At the DFT-PBE level, neutral interstitial Cu in wolframite-type InTaO4 (24-atom simulation cell) shows a calculated largest energy gap near the Fermi level of 1.721 eV and a calculated E_gap (HOMO-LUMO) of 0.000 eV. At the DFT-HSE06 level, As substituting for Se in wurtzite ZnSe (P63mc) (5.56% As) shows a calculated largest energy gap near the Fermi level of 1.969 eV, a calculated E_gap (HOMO-LUMO) of 0.130 eV and a largest on-site spin moment of 0.188 μB. Experimentally, undoped ZnSe (wurtzite, P63mc) has a band gap of 2.8 eV (0 K, direct). At the DFT-PBEsol level, Ga substituting for Si (site 2 of 5) in SiC (P3m1) (1 in 20) shows a calculated largest energy gap near the Fermi level of 1.357 eV and a calculated E_gap (HOMO-LUMO) of 0.000 eV. As measured, undoped SiC (2H, P63mc) has a band gap of 3.3 eV (indirect). According to PBE0, CoSbS (P213) has a calculated largest energy gap near the Fermi level of 2.330 eV and a calculated E_gap (HOMO-LUMO) of 2.330 eV. In the lab, CoSbS (pararammelsbergite type, Pbca) shows a band gap of 0.5 eV (thermal gap, from data above 600 K, resistivity vs temperature). According to HSEsol, neutral interstitial N in MnTe (Cmc21) (32-atom simulation cell) has a calculated largest energy gap near the Fermi level of 1.081 eV, a calculated E_gap (HOMO-LUMO) of 1.081 eV, a total spin magnetic moment of the cell of 1 μB and a largest on-site spin moment of 4.416 μB. Experimentally, undoped MnTe (NiAs type, P63/mmc) has a band gap of 1.3 eV. According to DFT (LDA), a Ni dopant on a Li site in RbLiO (P63/mmc) (1 out of 8) has a calculated largest energy gap near the Fermi level of 0.525 eV and a calculated E_gap (HOMO-LUMO) of 0.000 eV. According to DFT-r2SCAN, a neutral vacant N site (site 5 of 6) in GaSc5N6 (Pm) (24-atom simulation cell) has a calculated largest energy gap near the Fermi level of 1.063 eV and a calculated E_gap (HOMO-LUMO) of 0.000 eV. At the revTPSS level, a Se dopant on a Te site (3-fold site) in rhombohedral Sb2Te3 (R-3m) (1 out of 21) shows a calculated largest energy gap near the Fermi level of 0.258 eV and a calculated E_gap (HOMO-LUMO) of 0.258 eV. Experiment gives undoped Sb2Te3 (rhombohedral, R-3m) a band gap of 0.3 eV. At the DFT-HSE06 level, HCdOCl (P63mc) shows a calculated largest energy gap near the Fermi level of 4.039 eV and a calculated E_gap (HOMO-LUMO) of 4.039 eV. At the DFT-PBE level, neutral interstitial Cu in rutile-type CaBr2 (24-atom simulation cell) shows a calculated largest energy gap near the Fermi level of 1.109 eV and a calculated E_gap (HOMO-LUMO) of 0.176 eV. At the HSEsol level, ordered SnS1.5Te0.5 (R-3m) shows a calculated largest energy gap near the Fermi level of 0.466 eV and a calculated E_gap (HOMO-LUMO) of 0.466 eV. According to DFT-PBEsol, ordered ZnS0.8Te0.2 (I-4m2) has a calculated largest energy gap near the Fermi level of 1.014 eV and a calculated E_gap (HOMO-LUMO) of 1.014 eV. According to DFT-PBE, a Sn dopant on an In site (site 2 of 2) in Sc2In2AlGaN6 (Pmm2) (1 out of 4) (remark: doubtful) has a calculated largest energy gap near the Fermi level of 1.190 eV. At the mBJ level, a neutral Zn-on-Cd antisite (site 1 of 2) in MgCd2ZnO4 (Pm) (32-atom cell) shows a calculated largest energy gap near the Fermi level of 2.300 eV and a calculated E_gap (HOMO-LUMO) of 2.300 eV. At the DFT-PBE level, K2NaCl3 (P-3m1) shows a calculated largest energy gap near the Fermi level of 4.953 eV and a calculated E_gap (HOMO-LUMO) of 4.953 eV. At the DFT-PBE level, a neutral W-on-Mo antisite defect in ordered W0.5Mo0.5O3 (P4mm) (32-atom simulation cell) shows a calculated largest energy gap near the Fermi level of 0.291 eV and a calculated E_gap (HOMO-LUMO) of 0.291 eV. According to HSE06@PBE, N substituting for O (site 1 of 3) in Si2CO6 (C2) (16.7% N) has a calculated largest energy gap near the Fermi level of 4.447 eV, a calculated E_gap (HOMO-LUMO) of 2.560 eV, a total spin magnetic moment of the cell of 1 μB and a largest on-site spin moment of 0.288 μB. At the DFT-r2SCAN level, a neutral vacant Se site in ordered ZnS0.5Se0.5 (R3m) (28-atom simulation cell) shows a calculated largest energy gap near the Fermi level of 2.560 eV and a calculated E_gap (HOMO-LUMO) of 2.560 eV. At the DFT-HSE06 level, a Hg dopant on a Bi site (site 2 of 2) in NiBi2TiS6 (R3) (1 out of 8) (remark: not the ground state) shows a calculated largest energy gap near the Fermi level of 1.099 eV, a calculated E_gap (HOMO-LUMO) of 0.000 eV, a total spin magnetic moment of the cell of 7 μB and a largest on-site spin moment of 1.495 μB. At the PBEsol0 level, CaMoO4 (I41/a) shows a calculated largest energy gap near the Fermi level of 5.599 eV and a calculated E_gap (HOMO-LUMO) of 5.599 eV. Experiment gives CaMoO4 (I41/a) a band gap of 4.76 eV (single crystal, optical absorption edge). At the LAK level, a N dopant on an O site (site 4 of 5) in SiO2 (C2) (1 out of 16) shows a calculated largest energy gap near the Fermi level of 3.184 eV and a calculated E_gap (HOMO-LUMO) of 1.840 eV. As measured, undoped SiO2 (amorphous, fused silica) has a band gap of 9.0 eV (298 K). According to HSE06@PBE, Ta2O5 (Cmmm) has a calculated largest energy gap near the Fermi level of 3.978 eV and a calculated E_gap (HOMO-LUMO) of 3.978 eV. When Ta2O5 (phase not stated) is measured, the band gap is 3.85 eV (crystalline). According to HSE06@PBE, SnGe4SiN8 (C2/m) has a calculated largest energy gap near the Fermi level of 2.386 eV and a calculated E_gap (HOMO-LUMO) of 2.386 eV. At the PBE+D3(BJ) level, a neutral vacant Te site (site 6 of 9) in BiSb5Te9 (P1) (30-atom simulation cell) shows a calculated largest energy gap near the Fermi level of 0.212 eV and a calculated E_gap (HOMO-LUMO) of 0.212 eV.